Calculated properties

According to GGA-PBEsol, wurtzite ZnSe (remark: doubtful) has a static permittivity of 10. As measured, ZnSe (zincblende, F-43m) has a static permittivity of 9.2.
At the GGA-PBEsol level, LaH₂F (space group P6/mmm, no. 191) ([112̄0] axis strained uniaxially by +2%) shows a static permittivity of 14.
At the GGA-PBEsol level, the scandium aluminum gallium nitride Sc₃Al₂GaN₆ (space group C2/m, no. 12) (remark: doubtful) shows a static permittivity of 76.
According to r2SCAN meta-GGA, the aluminum gallium nitride Al₂GaN₃ (space group P3m1, no. 156) has a static permittivity of 9.
According to r²SCAN+D4, the aluminum nitride AlN (under 3 GPa pressure) has a static permittivity of 8. As measured, AlN (wurtzite, P63mc) at ambient pressure has a static permittivity of 9.14 (quoted from earlier experiment).
At the r2SCAN meta-GGA level, the gallium phosphide GaP (space group R3̄m, no. 166) (+1% equibiaxial strain in (112̄0), other strain components zero) shows a static permittivity of 12. Measurements on unstrained GaP (zincblende, F-43m) find a static permittivity of 11 (300 K).
According to r2SCAN meta-GGA, ZnIn2Se4 (space group I-4) (+2.25% biaxial strain in the (001) plane, other dimensions held) has a static permittivity of 10.
According to GGA-PBEsol, ordered GaP₀.₅As₀.₅ (space group Pmn2₁, no. 31) (remark: doubtful) has a static permittivity of 14.
At the GGA-PBEsol level, ZrGeO4 (space group Cmmm) shows a static permittivity of 24.
At the PBE+D3(BJ) level, Janus SnSSe (remark: doubtful) shows a static permittivity of 18.
According to GGA-PBEsol, the scandium indium nitride Sc₂InN₃ (space group P3̄m1, no. 164) (using the Sc₂GaN₃ cell parameters) has a static permittivity of 32.
At the RPBE+D3 level, zinc blende AlP shows a static permittivity of 10. In the lab, AlP (F-43m) shows a static permittivity of 9.8 (compilation).
At the GGA-PBEsol level, wurtzite AlAs (space group P63mc) shows a static permittivity of 12. When AlAs (F-43m) is measured, the static permittivity is 10.06 (300 K, derived from the measured refractive index).
According to GGA-PBEsol, the aluminum lutetium oxide AlLuO₃ (space group P3m1, no. 156) has a static permittivity of 12. Experimentally, AlLuO3 (orthorhombic, Pnma) has a static permittivity of 12 (film, accumulation capacitance).
At the PBE+D3(BJ) level, MgO (space group Fm-3m) shows a static permittivity of 10. When it is measured, the static permittivity is 9.83 (300 K, capacitance at 1 kHz).
According to r²SCAN+D3(BJ)-ATM, 1T-HfS₂ (space group P3̄m1, no. 164) ([11̄00] axis strained uniaxially by +2%) has a static permittivity of 26. When unstrained HfS2 (CdI2 type, P-3m1) is measured, the static permittivity is 23.1 (in the basal plane, 298 K, from oscillator fit to reflectance, infrared reflectance).
At the GGA-PBE level, rock-salt RbBr (space group Fm-3m) shows a static permittivity of 6. When RbBr (Fm-3m) is measured, the static permittivity is 5 (rock salt).
According to PBE+D3(BJ), MoSeS (space group P3̄m1, no. 164) ((0001) biaxial strain, ε = +2.4%) has a static permittivity of 14.
According to GGA-PBEsol, ZrSi5N8 (space group R-3m) has a static permittivity of 27.
At the GGA-PBEsol level, ordered Sn₀.₂Si₀.₈C (space group I4̄m2, no. 119) (under 5 GPa pressure) (remark: doubtful) shows a static permittivity of 11.
At the r2SCAN meta-GGA level, Cu3TeS3Cl (space group R3m) (remark: doubtful) shows a static permittivity of 11.
According to GGA-PBE, the titanium oxide TiO₂ (space group P3₂21, no. 154) has a static permittivity of 9. In the lab, TiO2 (rutile, P42/mnm) shows a static permittivity of 173 (single crystal, along the principal crystal axis).
According to GGA-PBEsol, 6H-SiC (space group P63mc) has a static permittivity of 11. Measurements on it find a static permittivity of 10 (6H, 300 K).
According to r2SCAN meta-GGA, Al2PAs (space group P3m1) has a static permittivity of 10.
At the GGA-PBE level, xenotime YPO₄ shows a static permittivity of 9. When it is measured, the static permittivity is 8.1 (xenotime, natural mineral).
At the GGA-PBEsol level, Mg₄H₇F (space group Amm2, no. 38) (ε = -1.5% along [010], all other strain components zero) shows a static permittivity of 10.
At the GGA-PBEsol level, the scandium nitride ScN (space group P6₃mc, no. 186) (using the InN cell parameters) shows a static permittivity of 15. Experiment gives ScN (Fm-3m) a static permittivity of 29.5 (film, spectroscopic ellipsometry).
According to GGA-PBEsol, elpasolite Na₂LiAlH₆ (ε = +2% along [110], all other strain components zero) has a static permittivity of 13.
According to GGA-PBEsol, rutile GeO₂ ([001] axis strained uniaxially by -2.4%) has a static permittivity of 14. As measured, unstrained GeO2 (P42/mnm) has a static permittivity of 14.5 (single crystal, in the basal plane, infrared reflectance).
According to r²SCAN+D3(BJ), Cs₂SiF₆ (space group Fm3̄m, no. 225) has a static permittivity of 5.
According to GGA-PBEsol, the sodium lithium niobium oxide NaLiNb₂O₆ (space group R3, no. 146) (under 2 GPa pressure) has a static permittivity of 40.
At the GGA-PBE level, otavite (CdCO₃) (space group R3̄c, no. 167) ((101̄0) biaxial strain, ε = -3.6%) shows a static permittivity of 11.